Relaxed structures from a DFT study of Cd on Hf's site in HfS2 (P-3m1)

They can include metastable forms and reference structures, such as a clean host or a free molecule. Learned potentials proposed many of the starting structures, and made any amorphous part.

A periodic cell (CdHf17S36, charge -2), relaxed in r2SCAN+rVV10:
54
Lattice="10.8913 0 0 5.4457 9.4321 0 0 0 11.7602" pbc="T T T"
Cd 0.004 0.004 0.011
Hf 9.107 3.102 0
Hf 3.669 6.33 0.01
Hf 10.903 6.29 0.029
Hf 12.764 9.43 0.003
S 3.638 2.101 1.434
S 7.258 2.103 1.441
S 5.452 5.231 1.445
S 9.081 5.239 1.408
S 12.712 5.232 1.409
S 10.89 8.387 1.409
S 10.895 2.239 1.486
S 7.385 8.313 1.487
S 14.407 8.317 1.498
S 1.816 1.05 4.454
S 5.446 1.049 4.454
S 9.077 1.049 4.454
S 3.631 4.193 4.453
S 7.262 4.193 4.453
S 10.892 4.191 4.454
S 5.447 7.337 4.453
S 9.077 7.337 4.452
S 12.707 7.338 4.453
Hf 0.001 0 5.88
Hf 3.629 0 5.879
Hf 7.263 0 5.88
Hf 1.815 3.144 5.882
Hf 5.446 3.144 5.884
Hf 9.077 3.143 5.881
Hf 3.631 6.289 5.878
Hf 7.262 6.29 5.879
Hf 10.892 6.288 5.875
S 3.631 2.094 7.307
S 7.261 2.095 7.307
S 10.891 2.095 7.307
S 5.446 5.242 7.305
S 9.076 5.24 7.307
S 12.707 5.24 7.306
S 7.262 8.383 7.307
S 10.891 8.383 7.306
S 14.522 8.383 7.306
S 5.454 1.046 10.349
S 1.933 1.114 10.263
S 8.964 1.118 10.275
S 3.634 4.201 10.35
S 7.266 4.191 10.349
S 10.894 4.201 10.315
S 5.45 7.199 10.276
S 9.088 7.331 10.318
S 12.709 7.333 10.327
Hf 1.796 3.1 11.748
Hf 5.452 3.141 11.732
Hf 3.582 0.004 11.755
Hf 7.245 6.33 11.757

A periodic cell (CdHf17S36), relaxed in r2SCAN+rVV10 with forces of up to 0.12 eV/Å left:
54
Lattice="10.8913 0 0 5.4457 9.4321 0 0 0 11.7602" pbc="T T T"
Hf 3.686 6.37 0.027
Hf 5.509 3.141 0.058
Hf 7.284 6.328 0.084
Hf 3.645 0.001 0.294
S 11.257 1.851 0.884
S 7.423 2.123 1.38
S 9.149 5.12 1.356
S 3.697 2.229 1.511
S 5.462 5.255 1.477
S 12.678 5.329 1.478
S 10.926 8.39 1.5
S 7.316 8.274 1.559
S 14.292 8.282 1.559
S 5.448 1.047 4.444
S 1.818 1.051 4.446
S 9.084 1.052 4.439
S 3.627 4.194 4.446
S 7.265 4.194 4.446
S 10.894 4.188 4.442
S 5.449 7.339 4.45
S 9.082 7.332 4.457
S 12.704 7.334 4.455
Hf 0.002 0.001 5.879
Hf 7.266 -0.001 5.879
Hf 1.818 3.145 5.881
Hf 5.444 3.144 5.871
Hf 9.075 3.144 5.882
Hf 3.634 6.29 5.877
Hf 7.26 6.291 5.88
Hf 10.895 6.285 5.888
Hf 9.081 9.431 5.88
S 3.629 2.093 7.322
S 7.256 2.097 7.304
S 10.896 2.096 7.315
S 5.446 5.233 7.3
S 9.076 5.239 7.315
S 12.714 5.238 7.312
S 7.263 8.391 7.321
S 10.896 8.386 7.315
S 14.525 8.383 7.308
S 8.928 1.056 10.177
S 5.488 7.006 10.193
S 3.755 4.196 10.282
S 7.264 4.206 10.268
S 10.975 4.321 10.255
S 12.736 7.342 10.308
S 5.314 1.044 10.417
S 9.04 7.484 10.397
S 1.481 1.233 10.825
Hf 9.06 3.154 11.493
Hf 7.288 0.03 11.686
Hf 12.887 3.478 11.731
Hf 10.858 6.351 11.718
Cd 16.051 8.961 11.679

A periodic cell (CdHf17S36, charge -1, atomic moments summing to 0.7 μB), relaxed in r2SCAN+rVV10:
54
Lattice="10.8913 0 0 5.4457 9.4321 0 0 0 11.7602" pbc="T T T"
Cd 0.004 0.001 0.013
Hf 1.805 3.118 0
Hf 5.459 3.143 0.009
Hf 12.74 9.419 0.049
Hf 9.109 3.123 0.062
S 3.633 2.083 1.432
S 5.459 5.243 1.434
S 12.704 5.24 1.419
S 9.074 5.276 1.422
S 7.361 8.329 1.45
S 10.859 8.376 1.419
S 7.263 2.098 1.476
S 10.908 2.218 1.505
S 14.413 8.312 1.513
S 5.449 1.049 4.443
S 3.631 4.193 4.441
S 7.264 4.191 4.442
S 5.447 7.335 4.45
S 1.819 1.051 4.45
S 9.075 1.051 4.451
S 10.893 4.198 4.453
S 9.08 7.335 4.453
S 12.705 7.334 4.453
Hf 0.001 0.001 5.88
Hf 3.635 0.003 5.88
Hf 7.26 0 5.88
Hf 1.818 3.148 5.88
Hf 5.448 3.146 5.872
Hf 9.078 3.147 5.88
Hf 3.632 6.284 5.88
Hf 7.262 6.283 5.88
Hf 10.893 6.288 5.889
S 3.636 2.1 7.308
S 7.26 2.098 7.309
S 10.893 2.099 7.31
S 5.447 5.234 7.309
S 9.076 5.24 7.317
S 12.71 5.239 7.319
S 7.264 8.382 7.307
S 10.892 8.385 7.316
S 14.52 8.382 7.309
S 1.926 1.117 10.25
S 5.487 1.055 10.338
S 8.992 1.101 10.315
S 3.642 4.193 10.339
S 7.272 4.156 10.339
S 10.886 4.189 10.323
S 5.44 7.223 10.261
S 9.082 7.334 10.282
S 12.711 7.348 10.325
Hf 3.603 0.015 11.705
Hf 7.238 6.309 11.699
Hf 10.886 6.288 11.749
Hf 3.65 6.312 11.754

A periodic cell (CdHf35S72, charge -2), relaxed in r2SCAN+rVV10:
108
Lattice="10.8913 -6.2881 -5.8801 0 12.5762 -5.8801 10.8913 6.2881 5.8801" pbc="T T T"
Cd 10.895 6.288 -11.753
S 10.894 -2.09 -7.325
S 9.081 1.051 -7.317
S 12.711 1.052 -7.319
S 7.265 4.193 -7.314
S 10.896 4.191 -7.314
S 14.526 4.192 -7.314
S 5.454 7.336 -7.318
S 9.08 7.337 -7.314
S 12.712 7.336 -7.313
S 16.339 7.336 -7.315
S 3.638 10.477 -7.321
S 7.267 10.478 -7.317
S 10.896 10.479 -7.312
S 14.524 10.478 -7.315
S 18.153 10.478 -7.319
Hf 9.111 -3.199 -5.884
Hf 7.274 -0.016 -5.881
Hf 10.897 -0.019 -5.877
Hf 5.45 3.143 -5.881
Hf 9.077 3.134 -5.883
Hf 12.714 3.134 -5.884
Hf 3.628 6.304 -5.881
Hf 7.256 6.29 -5.883
Hf 10.895 6.287 -5.888
Hf 14.536 6.289 -5.882
Hf 5.433 9.441 -5.876
Hf 9.073 9.439 -5.882
Hf 12.718 9.438 -5.881
Hf 16.358 9.442 -5.874
Hf 1.789 9.487 -5.877
S 9.072 -1.025 -4.456
S 12.72 -1.025 -4.456
S 10.896 2.101 -4.453
S 9.08 5.239 -4.457
S 12.71 5.238 -4.457
S 3.653 8.362 -4.453
S 7.269 8.381 -4.452
S 10.895 8.382 -4.456
S 14.521 8.38 -4.451
S 18.14 8.362 -4.452
S 5.476 11.524 -4.455
S 16.314 11.525 -4.452
S 10.896 -4.04 -4.398
S 7.263 2.105 -4.449
S 14.528 2.105 -4.449
S 5.458 5.232 -4.45
S 16.335 5.232 -4.449
S 1.952 11.454 -4.391
S 9.089 11.525 -4.449
S 12.701 11.525 -4.449
S 19.84 11.453 -4.391
S 1.949 1.121 -1.489
S 19.842 1.12 -1.487
S 10.896 16.619 -1.481
S 5.476 1.051 -1.429
S 9.09 1.051 -1.433
S 12.702 1.05 -1.432
S 16.316 1.052 -1.427
S 3.652 4.214 -1.43
S 7.27 4.196 -1.431
S 10.896 4.193 -1.426
S 14.521 4.196 -1.431
S 18.14 4.214 -1.428
S 5.458 7.343 -1.432
S 9.081 7.338 -1.425
S 12.711 7.336 -1.425
S 16.334 7.343 -1.432
S 7.263 10.472 -1.432
S 10.896 10.475 -1.429
S 14.529 10.471 -1.432
S 9.071 13.601 -1.427
S 12.72 13.601 -1.425
Hf 3.573 0 -0.002
Hf 7.247 0 -0.001
Hf 10.895 0 -0.001
Hf 14.544 0 0
Hf 18.219 -0.001 0
Hf 1.789 3.09 -0.007
Hf 5.434 3.134 -0.007
Hf 9.074 3.138 0
Hf 12.718 3.137 0
Hf 16.357 3.135 -0.006
Hf 3.625 6.273 -0.002
Hf 7.256 6.287 0.001
Hf 10.896 6.288 0.007
Hf 14.535 6.286 0.001
Hf 5.45 9.432 -0.001
Hf 9.077 9.442 0.002
Hf 12.715 9.441 0.001
Hf 7.275 12.591 0.001
Hf 10.894 12.595 -0.004
Hf 9.112 15.774 0.003
S 3.638 2.099 1.437
S 7.268 2.098 1.434
S 10.896 2.097 1.43
S 14.524 2.099 1.435
S 18.153 2.099 1.439
S 5.453 5.24 1.433
S 9.08 5.239 1.432
S 12.712 5.239 1.432
S 16.338 5.241 1.436
S 7.265 8.383 1.432
S 10.895 8.385 1.432
S 14.526 8.383 1.433
S 9.08 11.524 1.437
S 12.711 11.525 1.434
S 10.895 14.666 1.443

A periodic cell (CdHf35S72), relaxed in r2SCAN+rVV10:
108
Lattice="10.8913 -6.2881 -5.8801 0 12.5762 -5.8801 10.8913 6.2881 5.8801" pbc="T T T"
S 10.989 -1.967 -7.365
S 10.897 10.485 -7.351
S 9.068 1.092 -7.313
S 12.752 1.113 -7.308
S 7.259 4.194 -7.303
S 10.889 4.22 -7.314
S 14.54 4.221 -7.316
S 16.34 7.337 -7.324
S 5.449 7.363 -7.332
S 9.08 7.355 -7.342
S 12.707 7.361 -7.331
S 7.248 10.505 -7.333
S 14.516 10.497 -7.324
S 18.146 10.453 -7.336
S 3.602 10.612 -7.236
Hf 10.879 0.078 -5.909
Hf 5.452 3.162 -5.853
Hf 9.081 3.183 -5.866
Hf 12.712 3.205 -5.889
Hf 7.265 6.302 -5.898
Hf 10.895 6.325 -5.893
Hf 14.526 6.315 -5.891
Hf 5.433 9.438 -5.902
Hf 16.327 9.437 -5.89
Hf 9.075 9.453 -5.906
Hf 12.71 9.451 -5.889
Hf 14.543 12.58 -5.875
Hf 7.285 0.014 -5.844
Hf 1.799 9.463 -5.835
Hf 3.638 12.561 -5.603
S 11.249 -4.41 -4.988
S 9.137 -1.13 -4.525
S 9.081 5.28 -4.45
S 3.668 8.362 -4.456
S 7.263 8.409 -4.473
S 10.885 8.412 -4.459
S 9.073 11.544 -4.481
S 12.687 11.538 -4.458
S 16.31 11.529 -4.463
S 12.745 -0.879 -4.401
S 7.285 2.097 -4.426
S 10.906 2.144 -4.444
S 14.543 2.163 -4.43
S 5.473 5.256 -4.45
S 12.706 5.284 -4.449
S 16.323 5.25 -4.442
S 18.099 8.325 -4.448
S 14.509 8.398 -4.449
S 5.509 11.525 -4.387
S 1.876 11.423 -4.333
S 19.716 11.357 -4.339
S 19.823 1.065 -1.581
S 10.881 16.413 -1.57
S 9.073 1.064 -1.461
S 18.129 4.244 -1.499
S 3.764 4.305 -1.482
S 5.5 7.379 -1.454
S 5.353 1.056 -1.355
S 12.713 1.074 -1.435
S 16.302 1.066 -1.428
S 7.301 4.222 -1.44
S 10.933 4.211 -1.436
S 14.555 4.2 -1.411
S 12.742 7.34 -1.423
S 16.361 7.337 -1.4
S 9.122 7.354 -1.438
S 7.285 10.469 -1.449
S 10.917 10.464 -1.442
S 14.55 10.464 -1.428
S 9.059 13.542 -1.437
S 12.729 13.593 -1.415
S 1.478 1.25 -0.919
Hf 19.954 3.144 -0.275
Cd 10.58 18.374 -0.085
Hf 7.269 0.023 -0.039
Hf 10.908 0.005 -0.032
Hf 18.187 -0.006 -0.044
Hf 12.723 3.149 0.012
Hf 16.357 3.133 0.018
Hf 5.518 3.168 0.029
Hf 9.112 3.161 -0.021
Hf 2.027 3.517 -0.005
Hf 7.319 6.316 0.002
Hf 10.925 6.303 0.007
Hf 14.546 6.291 0.024
Hf 3.735 6.46 0.002
Hf 9.106 9.447 0.003
Hf 12.727 9.445 0.002
Hf 5.492 9.503 -0.005
Hf 7.275 12.581 -0.003
Hf 10.906 12.56 -0.004
Hf 14.518 12.592 -0.009
Hf 9.053 15.669 0.004
S 7.309 2.106 1.427
S 10.905 2.087 1.415
S 14.553 2.11 1.449
S 18.294 2.131 1.357
S 9.108 5.243 1.429
S 5.488 5.31 1.428
S 7.283 8.411 1.426
S 10.919 8.391 1.443
S 9.085 11.521 1.442
S 12.729 11.527 1.44
S 3.693 2.241 1.483
S 12.724 5.246 1.456
S 16.374 5.235 1.45
S 14.53 8.389 1.463
S 10.878 14.639 1.45

A periodic cell (CdHf35S72, charge -1, atomic moments summing to 0.7 μB), relaxed in r2SCAN+rVV10:
108
Lattice="10.8913 -6.2881 -5.8801 0 12.5762 -5.8801 10.8913 6.2881 5.8801" pbc="T T T"
Cd 10.892 6.288 -11.757
S 10.89 -2.088 -7.328
S 9.079 1.051 -7.316
S 12.707 1.052 -7.317
S 7.263 4.19 -7.314
S 10.892 4.191 -7.316
S 14.524 4.19 -7.314
S 5.451 7.336 -7.317
S 9.078 7.336 -7.316
S 12.708 7.336 -7.316
S 16.334 7.335 -7.314
S 3.634 10.476 -7.329
S 7.265 10.478 -7.317
S 10.893 10.48 -7.313
S 14.521 10.476 -7.315
S 18.147 10.476 -7.313
Hf 9.112 -3.197 -5.874
Hf 7.275 -0.023 -5.88
Hf 10.894 -0.018 -5.878
Hf 5.447 3.144 -5.881
Hf 9.076 3.138 -5.88
Hf 12.709 3.14 -5.882
Hf 3.62 6.311 -5.882
Hf 7.257 6.291 -5.883
Hf 10.892 6.289 -5.888
Hf 14.525 6.289 -5.882
Hf 5.429 9.444 -5.876
Hf 9.073 9.437 -5.882
Hf 12.71 9.438 -5.881
Hf 16.35 9.44 -5.872
Hf 19.994 9.48 -5.868
Hf 18.212 12.569 -5.861
S 12.718 -1.027 -4.456
S 10.894 2.098 -4.45
S 14.524 2.102 -4.451
S 5.449 5.239 -4.452
S 9.079 5.241 -4.452
S 12.705 5.24 -4.451
S 16.332 5.235 -4.45
S 3.647 8.368 -4.453
S 7.263 8.383 -4.452
S 10.892 8.381 -4.451
S 5.468 11.526 -4.456
S 9.081 11.527 -4.45
S 10.902 -4.038 -4.395
S 9.074 -1.025 -4.448
S 7.262 2.101 -4.449
S 14.518 8.38 -4.448
S 18.134 8.361 -4.446
S 19.835 11.448 -4.373
S 1.946 11.46 -4.402
S 12.702 11.525 -4.449
S 16.31 11.521 -4.443
S 1.95 1.128 -1.508
S 19.84 1.116 -1.479
S 10.884 16.616 -1.486
S 12.705 1.049 -1.431
S 5.476 1.055 -1.438
S 9.084 1.051 -1.433
S 16.317 1.05 -1.426
S 3.652 4.215 -1.436
S 7.268 4.196 -1.433
S 10.894 4.195 -1.43
S 14.523 4.193 -1.429
S 18.139 4.208 -1.428
S 5.454 7.34 -1.431
S 9.081 7.336 -1.43
S 12.707 7.335 -1.429
S 16.337 7.337 -1.429
S 7.263 10.473 -1.431
S 10.893 10.478 -1.431
S 14.524 10.475 -1.432
S 9.068 13.603 -1.425
S 12.712 13.601 -1.433
Hf 3.573 0.008 -0.021
Hf 7.241 -0.001 0
Hf 10.893 0 -0.001
Hf 14.545 0 -0.001
Hf 1.793 3.096 -0.015
Hf 5.436 3.136 -0.009
Hf 9.077 3.138 -0.001
Hf 12.713 3.139 0
Hf 16.357 3.132 -0.005
Hf 3.623 6.271 -0.002
Hf 7.261 6.287 0.001
Hf 10.894 6.287 0.007
Hf 14.53 6.285 0.002
Hf 5.448 9.431 0
Hf 9.078 9.436 0.001
Hf 12.711 9.438 -0.001
Hf 7.272 12.593 0.001
Hf 10.893 12.594 -0.003
Hf 12.673 15.772 -0.007
S 3.639 2.1 1.432
S 7.265 2.1 1.433
S 10.893 2.096 1.431
S 14.521 2.099 1.436
S 18.151 2.1 1.448
S 5.452 5.24 1.433
S 9.079 5.24 1.435
S 12.709 5.24 1.435
S 16.336 5.241 1.436
S 7.264 8.385 1.434
S 10.895 8.385 1.434
S 14.523 8.386 1.433
S 9.079 11.524 1.436
S 12.708 11.525 1.434
S 10.895 14.664 1.447

A periodic cell (CdHf17S36), relaxed in HSE06:
54
Lattice="10.8913 0 0 5.4457 9.4321 0 0 0 11.7602" pbc="T T T"
Hf 3.685 6.367 0.026
Hf 5.514 3.14 0.054
Hf 7.285 6.327 0.081
Hf 3.643 0.005 0.304
S 11.259 1.84 0.879
S 7.426 2.122 1.376
S 9.149 5.117 1.354
S 3.691 2.237 1.509
S 5.461 5.252 1.473
S 12.68 5.332 1.486
S 10.934 8.389 1.504
S 7.309 8.276 1.553
S 14.299 8.281 1.551
S 5.448 1.048 4.446
S 1.815 1.053 4.447
S 9.084 1.052 4.441
S 3.628 4.194 4.445
S 10.896 4.186 4.443
S 7.266 4.192 4.452
S 5.449 7.337 4.451
S 9.082 7.335 4.458
S 12.706 7.332 4.455
Hf 0 -0.001 5.879
Hf 3.633 0.003 5.88
Hf 7.268 -0.001 5.877
Hf 1.82 3.147 5.881
Hf 5.443 3.145 5.872
Hf 9.08 3.142 5.882
Hf 3.634 6.288 5.878
Hf 7.26 6.292 5.882
Hf 10.896 6.283 5.887
S 3.629 2.095 7.32
S 7.258 2.097 7.303
S 10.9 2.095 7.315
S 5.447 5.233 7.302
S 9.076 5.239 7.314
S 12.714 5.238 7.314
S 7.263 8.392 7.318
S 10.895 8.386 7.309
S 14.524 8.382 7.308
S 8.926 1.057 10.176
S 5.482 7.004 10.196
S 3.757 4.197 10.28
S 7.258 4.211 10.265
S 10.98 4.319 10.261
S 12.732 7.339 10.313
S 5.312 1.041 10.421
S 9.044 7.489 10.405
S 1.474 1.231 10.831
Hf 9.061 3.155 11.487
Hf 7.286 0.028 11.69
Hf 12.891 3.483 11.735
Hf 10.857 6.353 11.726
Cd 16.04 8.966 11.659

A periodic cell (CdHf17S36, charge -1, net moment 1 μB), relaxed in HSE06:
54
Lattice="10.8913 0 0 5.4457 9.4321 0 0 0 11.7602" pbc="T T T"
Cd 0.005 0.003 0.002
Hf 7.298 0.007 0.004
Hf 10.905 6.295 0.009
Hf 9.107 3.149 0.108
Hf 12.673 3.14 0.096
S 5.451 5.248 1.397
S 9.062 5.298 1.438
S 12.744 5.292 1.431
S 7.338 8.308 1.434
S 14.472 8.331 1.448
S 10.899 8.384 1.43
S 3.645 2.082 1.46
S 7.237 2.094 1.469
S 10.892 2.236 1.548
S 5.448 1.045 4.444
S 1.818 1.05 4.448
S 9.078 1.05 4.449
S 3.63 4.192 4.442
S 7.265 4.193 4.442
S 5.449 7.336 4.446
S 9.082 7.336 4.448
S 12.707 7.337 4.447
S 10.894 4.198 4.454
Hf 0.002 0 5.88
Hf 3.632 0 5.879
Hf 7.263 0.001 5.881
Hf 1.817 3.146 5.882
Hf 5.448 3.143 5.872
Hf 9.078 3.146 5.882
Hf 3.633 6.287 5.878
Hf 7.264 6.287 5.878
Hf 10.893 6.29 5.888
S 3.634 2.096 7.313
S 7.259 2.097 7.312
S 10.893 2.097 7.314
S 5.448 5.234 7.306
S 9.076 5.24 7.318
S 12.711 5.241 7.319
S 7.263 8.383 7.311
S 10.894 8.387 7.316
S 14.523 8.382 7.312
S 5.452 7.198 10.214
S 5.444 1.049 10.33
S 1.872 1.101 10.31
S 9.007 1.123 10.327
S 3.601 4.14 10.328
S 7.283 4.133 10.322
S 9.106 7.338 10.292
S 12.699 7.351 10.299
S 10.892 4.184 10.364
Hf 3.671 6.29 11.662
Hf 7.237 6.282 11.653
Hf 5.44 3.138 11.752
Hf 9.045 9.427 11.755

A periodic cell (CdHf17S36, charge -2), relaxed in HSE06:
54
Lattice="10.8913 0 0 5.4457 9.4321 0 0 0 11.7602" pbc="T T T"
Cd 0.004 0.003 0.011
Hf 9.11 3.096 0
Hf 3.667 6.339 0.008
Hf 10.899 6.292 0.031
Hf 12.772 9.43 0.004
S 3.637 2.096 1.436
S 7.258 2.101 1.444
S 5.452 5.233 1.444
S 9.077 5.238 1.414
S 12.714 5.233 1.412
S 10.894 8.394 1.413
S 10.895 2.228 1.489
S 7.376 8.318 1.489
S 14.419 8.323 1.5
S 5.447 1.048 4.449
S 3.629 4.193 4.449
S 1.815 1.049 4.451
S 9.077 1.048 4.45
S 7.263 4.192 4.45
S 10.893 4.193 4.454
S 5.446 7.338 4.45
S 9.078 7.337 4.454
S 12.707 7.336 4.452
Hf 0 0.001 5.88
Hf 3.631 0.003 5.88
Hf 7.263 0 5.88
Hf 1.816 3.143 5.882
Hf 5.446 3.145 5.88
Hf 9.077 3.142 5.881
Hf 3.633 6.289 5.878
Hf 7.26 6.288 5.879
Hf 10.893 6.288 5.88
S 3.633 2.097 7.309
S 7.259 2.097 7.308
S 10.892 2.095 7.31
S 5.445 5.238 7.308
S 9.075 5.239 7.309
S 12.71 5.239 7.31
S 7.261 8.384 7.307
S 10.892 8.386 7.31
S 14.522 8.383 7.308
S 5.454 1.037 10.348
S 1.926 1.108 10.265
S 8.973 1.112 10.272
S 3.631 4.202 10.348
S 7.268 4.195 10.345
S 10.894 4.203 10.313
S 5.451 7.209 10.275
S 9.088 7.331 10.312
S 12.705 7.335 10.32
Hf 1.791 3.095 11.75
Hf 5.451 3.14 11.729
Hf 7.242 6.338 11.757
Hf 9.023 9.43 11.754

A periodic cell (CdHf17S36, charge -1, net moment 1 μB), relaxed in HSE06 with forces of up to 0.14 eV/Å left:
54
Lattice="10.8913 0 0 5.4457 9.4321 0 0 0 11.7602" pbc="T T T"
Cd 0.038 0.016 0.014
Hf 9.098 3.145 0.045
Hf 9.042 9.41 0.029
Hf 12.669 3.129 0.065
S 7.25 2.089 1.437
S 5.444 5.238 1.406
S 9.081 5.27 1.43
S 12.744 5.294 1.417
S 14.464 8.343 1.415
S 10.931 8.384 1.421
S 3.634 2.086 1.459
S 10.889 2.24 1.526
S 7.365 8.304 1.485
S 5.448 1.046 4.435
S 9.076 1.048 4.438
S 1.817 1.05 4.44
S 3.629 4.194 4.434
S 7.262 4.19 4.437
S 10.895 4.198 4.446
S 5.445 7.337 4.438
S 9.082 7.336 4.445
S 12.708 7.337 4.435
Hf 0.001 0.001 5.873
Hf 3.632 0.003 5.873
Hf 7.262 0 5.871
Hf 1.819 3.145 5.874
Hf 5.443 3.143 5.866
Hf 9.079 3.142 5.872
Hf 3.631 6.287 5.871
Hf 7.261 6.288 5.872
Hf 10.897 6.289 5.88
S 3.632 2.097 7.309
S 7.258 2.097 7.303
S 10.894 2.097 7.307
S 5.444 5.235 7.301
S 9.077 5.24 7.307
S 12.712 5.239 7.311
S 7.263 8.384 7.304
S 10.893 8.387 7.309
S 14.522 8.382 7.304
S 5.469 7.221 10.24
S 1.891 1.097 10.308
S 5.418 1.05 10.312
S 9.014 1.113 10.29
S 3.613 4.142 10.313
S 7.272 4.163 10.32
S 10.896 4.19 10.333
S 9.092 7.341 10.304
S 12.706 7.344 10.274
Hf 3.68 6.28 11.647
Hf 7.279 0.032 11.69
Hf 7.256 6.292 11.713
Hf 5.434 3.13 11.75
Hf 10.919 6.302 11.753

A periodic cell (CdHf17S36), relaxed in DD-RSH-CAM:
54
Lattice="10.8913 0 0 5.4457 9.4321 0 0 0 11.7602" pbc="T T T"
Hf 3.683 6.365 0.027
Hf 5.515 3.139 0.054
Hf 7.285 6.325 0.081
Hf 3.639 0.009 0.309
S 11.263 1.839 0.877
S 7.43 2.122 1.376
S 9.151 5.114 1.355
S 3.69 2.243 1.515
S 5.461 5.25 1.476
S 12.678 5.334 1.491
S 10.935 8.39 1.508
S 7.305 8.275 1.558
S 14.296 8.28 1.552
S 5.447 1.047 4.443
S 1.815 1.052 4.444
S 9.084 1.051 4.438
S 3.628 4.193 4.442
S 7.266 4.192 4.449
S 10.896 4.187 4.442
S 5.449 7.337 4.447
S 9.082 7.335 4.455
S 12.706 7.333 4.451
Hf 0 -0.001 5.878
Hf 3.633 0.003 5.88
Hf 1.821 3.146 5.881
Hf 5.444 3.144 5.872
Hf 9.079 3.141 5.882
Hf 3.634 6.288 5.878
Hf 7.26 6.292 5.882
Hf 10.897 6.285 5.887
Hf 12.713 9.431 5.877
S 3.63 2.095 7.323
S 7.258 2.096 7.306
S 10.9 2.094 7.318
S 5.447 5.233 7.305
S 9.077 5.238 7.316
S 12.714 5.238 7.317
S 7.263 8.392 7.321
S 10.895 8.387 7.312
S 14.524 8.383 7.311
S 8.924 1.054 10.169
S 5.481 6.996 10.195
S 3.759 4.197 10.275
S 7.257 4.21 10.262
S 10.983 4.321 10.257
S 12.732 7.337 10.31
S 5.309 1.04 10.421
S 9.042 7.494 10.407
S 1.473 1.234 10.831
Hf 9.066 3.153 11.482
Hf 7.285 0.026 11.69
Hf 12.893 3.487 11.734
Hf 10.857 6.354 11.727
Cd 16.043 8.97 11.657

A periodic cell (CdHf17S36, charge -1, net moment 1 μB), relaxed in DD-RSH-CAM:
54
Lattice="10.8913 0 0 5.4457 9.4321 0 0 0 11.7602" pbc="T T T"
Cd 0.006 0.001 0.005
Hf 7.298 0.001 0.028
Hf 10.897 6.294 0.005
Hf 9.111 3.138 0.106
Hf 12.676 3.126 0.067
S 5.457 5.248 1.406
S 9.059 5.296 1.435
S 12.738 5.278 1.425
S 7.353 8.312 1.444
S 10.885 8.384 1.429
S 3.641 2.077 1.451
S 7.241 2.098 1.481
S 10.898 2.218 1.54
S 14.455 8.329 1.48
S 5.448 1.049 4.441
S 1.818 1.05 4.446
S 9.076 1.051 4.446
S 3.63 4.191 4.439
S 7.264 4.191 4.44
S 10.894 4.199 4.45
S 5.448 7.336 4.444
S 9.08 7.335 4.448
S 12.708 7.335 4.445
Hf 0.002 0.001 5.88
Hf 3.634 0.002 5.88
Hf 7.262 0 5.88
Hf 1.817 3.146 5.881
Hf 5.448 3.144 5.873
Hf 9.079 3.146 5.881
Hf 3.634 6.286 5.879
Hf 7.261 6.285 5.879
Hf 10.894 6.289 5.887
S 3.634 2.098 7.315
S 7.26 2.098 7.313
S 10.893 2.097 7.317
S 5.447 5.234 7.311
S 9.077 5.241 7.32
S 12.711 5.241 7.321
S 7.264 8.382 7.313
S 10.893 8.385 7.319
S 14.522 8.382 7.314
S 5.449 7.218 10.222
S 5.46 1.048 10.329
S 1.887 1.103 10.28
S 8.996 1.119 10.32
S 7.285 4.136 10.326
S 3.607 4.156 10.333
S 9.103 7.335 10.278
S 12.701 7.355 10.308
S 10.886 4.185 10.352
Hf 3.599 -0.001 11.73
Hf 3.669 6.305 11.688
Hf 7.235 6.296 11.656
Hf 5.446 3.138 11.756

A periodic cell (CdHf17S36, charge -2), relaxed in DD-RSH-CAM:
54
Lattice="10.8913 0 0 5.4457 9.4321 0 0 0 11.7602" pbc="T T T"
Cd 0.004 0.004 0.011
Hf 9.107 3.101 0
Hf 3.669 6.33 0.01
Hf 10.903 6.29 0.03
Hf 12.764 9.43 0.003
S 3.639 2.102 1.443
S 7.258 2.103 1.45
S 9.081 5.24 1.416
S 12.712 5.232 1.417
S 10.891 8.388 1.417
S 10.895 2.24 1.494
S 5.452 5.231 1.454
S 7.386 8.313 1.495
S 14.407 8.317 1.506
S 1.816 1.05 4.445
S 5.446 1.049 4.446
S 9.077 1.049 4.446
S 3.63 4.192 4.445
S 7.262 4.193 4.445
S 10.892 4.191 4.446
S 5.447 7.337 4.444
S 9.077 7.337 4.444
S 12.707 7.338 4.444
Hf 0.001 0 5.88
Hf 3.629 0 5.879
Hf 7.263 0 5.88
Hf 1.815 3.144 5.882
Hf 5.446 3.144 5.884
Hf 9.077 3.143 5.881
Hf 3.631 6.289 5.878
Hf 7.262 6.29 5.879
Hf 10.892 6.288 5.875
S 3.631 2.094 7.315
S 7.261 2.096 7.315
S 10.892 2.095 7.316
S 5.446 5.242 7.313
S 9.076 5.24 7.315
S 12.707 5.24 7.315
S 7.262 8.384 7.315
S 10.891 8.383 7.314
S 14.522 8.383 7.314
S 5.454 1.046 10.341
S 1.933 1.113 10.254
S 8.964 1.117 10.266
S 3.634 4.201 10.342
S 7.265 4.191 10.341
S 10.893 4.201 10.307
S 5.45 7.199 10.268
S 9.087 7.331 10.31
S 12.709 7.333 10.319
Hf 1.796 3.1 11.748
Hf 5.452 3.141 11.732
Hf 3.582 0.004 11.755
Hf 7.245 6.33 11.757
